Q: What does SevenNet-0 (machine-learned potential) give for NaInO2 (R-3m) (under biaxial strain of +0.8% in the (0001) plane)?
A: The atomic volume is 13.1 Å³ per atom.

Q: What does SevenNet-0 (machine-learned potential) give for AgCrSeTe (R3m)?
A: The atomic volume is 23.6 Å³ per atom.

Task: estimate the PBEsol result for ordered Cu2Cd0.5Zn0.5SnS4 (P-42m) (under biaxial strain of -1% in the (001) plane).
Answer: total energy per atom referenced to zero strain 1.118 meV atom⁻¹ and average in-plane normal stress (+ tensile, − compressive) -0.837 GPa

Task: estimate the PBE result for ordered In0.2Ga0.8As0.2Sb0.8 (R3m).
Answer: lattice parameter a 4.392 Å, cell length c 53.91 Å, crystallographic density Dx 5.287 g cm⁻³, average nearest-neighbor distance 2.654 Å, minimum first-shell distance around Ga 2.498 Å and first-shell Ga bond distance (max.) 2.694 Å

Task: estimate the SevenNet-l3i5 (machine-learned potential) result for YSc2AlN4 (R3m).
Answer: formation enthalpy -1.60 eV per atom

Q: What does PBEsol give for AgBSi (P63/mmc) (at 2.5 GPa)?
A: The atomic volume is 13.4 Å³ per atom.

Q: What does PBE+U give for SnNiBO4 (Cmce)?
A: The lattice parameter a is 11.13 Å, the length of lattice vector b is 8.965 Å and the cell length c is 6.466 Å.

Q: What does WC give for NbVW2 (P2/m)?
A: The theoretical Eg is 0.00 eV.

Q: What does MACE-MPA-0+D3(BJ) (machine-learned potential) give for NaBiHfTiO6 (F-43m)?
A: The formation enthalpy is -2.65 eV per atom.

When HgS (P3221) is measured, the volume is 23.55 Å³/atom (diffraction).
Q: What does PET-MAD-S 1.6 (machine-learned potential) give for HgS (P3_221)?
A: The atomic volume is 25.0 Å³ per atom.

Q: What does MS2 give for NbWO4 (I-4m2) (under biaxial strain of +1.6% in the (001) plane)?
A: The near-Fermi-level density of states (DOS, window half-width ≈ 0.2 eV) is 0.255 states/eV per atom.

Q: What does PBEsol give for HfNb3N4 (P-6m2) (under biaxial strain of -1.5% in the (10-10) plane)?
A: The theoretical Eg is 0.00 eV.

Task: estimate the PET-OMat-S (machine-learned potential) result for L12 Ni3Al (4 GPa).
Answer: atomic volume 11.0 Å³ per atom

Q: What does WC give for NbRu (P4/mmm)?
A: The near-Fermi-level density of states (DOS, window half-width ≈ 0.2 eV) is 1.157 states/eV per atom and the average Fermi velocity is 4.677 10⁵ m/s.

Task: estimate the PBEsol result for CoAgAl2 (P4/mmm).
Answer: lowest optical-branch frequency at the BZ center (negative for an imaginary mode) 90.59 cm-1

Task: estimate the WC result for α-CsSO2F (remark: doubtful: the k-points may have missed a band edge, or a crossing of bands).
Answer: conduction-band effective mass 4.81 m0

Measurements on Ti (P63/mmc) find a volume of 17.66 Å³/atom (diffraction).
Q: What does PBEsol give for alpha-Ti (P63/mmc)?
A: The atomic volume is 16.7 Å³ per atom.

Q: What does r²SCAN give for TaMnCoAl (F-43m) (under uniaxial strain of +0.75% in the [110] direction) (remark: doubtful: it includes the strain energy of another functional's geometry)?
A: The total energy per atom referenced to zero strain is 2.407 meV atom⁻¹.

Task: estimate the PBE result for ZrSi5N8 (I-4).
Answer: atomic volume 10.7 Å³ per atom

Q: What does r²SCAN give for Si3Ge2Sn (P3m1) (-0.5% biaxial strain in the (0001) plane)?
A: The atomic volume is 23.0 Å³ per atom.

Q: What does PBE+D3 give for tetragonal SiS2 (I-42d)?
A: The energy relative to the Ibam phase is 13.22 meV atom⁻¹.

Q: What does CHGNet 0.3.0 (machine-learned potential) give for L12 TaCo3 (Pm-3m) (-1.5% biaxial strain in the (111) plane)?
A: The total energy per atom referenced to zero strain is 6.347 meV atom⁻¹ and the average in-plane normal stress (+ tensile, − compressive) is -5.855 GPa.

Q: What does PET-OMat-S (machine-learned potential) give for TaTiC2 (P4/mmm) (under uniaxial strain of +1.6% in the [100] direction)?
A: The total energy per atom referenced to zero strain is 3.626 meV atom⁻¹ and the σ_uniaxial (tensile > 0) is 6.785 GPa.

Q: What does PBEsol give for Nb4P2O (P-6m2) (8 GPa)?
A: The dilatation ΔV/V is -3.637 %.